compound; space group; system; theory; remark; result; lab value
Y3Rh; Pnma; (010) surface; DFT-r2SCAN; -; vacuum work function 2.86 eV; -
ZrCo2Si2; I4/mmm; -; DFT-r2SCAN; -; "G 125 GPa; Young's modulus 310 GPa"; -
rocksalt LaSb; Fm-3m; spin polarization neglected; r²SCAN+rVV10; -; volume 34.9 A^3/atom; LaSb (Fm-3m): volume 34.35 Å³/atom (diffraction)
MgAl2GeN4; I-42m; -; the Wannier-Mott model (on r²SCAN's masses and permittivity); by the Wannier-Mott model; calculated electron–hole binding energy counted in the optical gap E_opt 0.16 eV; -